[r²SCAN+U] F6MnSc (C2/m): cell volume per atom = 18.8 Å³/atom
[DFT-r2SCAN] AlMn2Ta (Fm-3m): cell volume per atom = 14.5 Å³/atom
[DFT-PBE] Pb(OH)I (lead hydroxyiodide) (Pnma): cell volume per atom = 22.9 Å³/atom [experimental value: volume = 21.56 Å³/atom (diffraction)]
[DFT-HSE06] Ba18Dy7Ga5O36 (P-3): cell volume per atom = 16.3 Å³/atom
[r²SCAN+rVV10] SrLaTaO5 (C2/m): cell volume per atom = 13.5 Å³/atom
[DFT-r2SCAN] ThAs2 (P4/nmm): cell volume per atom = 24.2 Å³/atom [experimental value: volume = 23.86 Å³/atom (diffraction)]
[DFT-HSE06] CoO2Rb (I-42d): cell volume per atom = 16.3 Å³/atom
[DFT-r2SCAN] GeNiYb (Pnma): cell volume per atom = 17.2 Å³/atom
[vdW-DF-cx] LuAuOSe (Cmme): cell volume per atom = 17.8 Å³/atom
[DFT-r2SCAN] TcRh4Ga5 (C2/m): cell volume per atom = 13.6 Å³/atom
[DFT-r2SCAN] CuF6Mn (I4/mmm): cell volume per atom = 13.6 Å³/atom
[DFT-r2SCAN] P4Sr5 (Cmce): cell volume per atom = 27.9 Å³/atom
[DFT-r2SCAN] AlLi8Sn (R-3m): cell volume per atom = 17.7 Å³/atom
[DFT-PBE] ordered LiBr0.2Cl0.8 (Cmcm): cell volume per atom = 21.0 Å³/atom
[DFT-PBE] B2CoV3 (Amm2): cell volume per atom = 10.1 Å³/atom
[r²SCAN+U] Fe2La3NaO9 (P3c1): cell volume per atom = 12.3 Å³/atom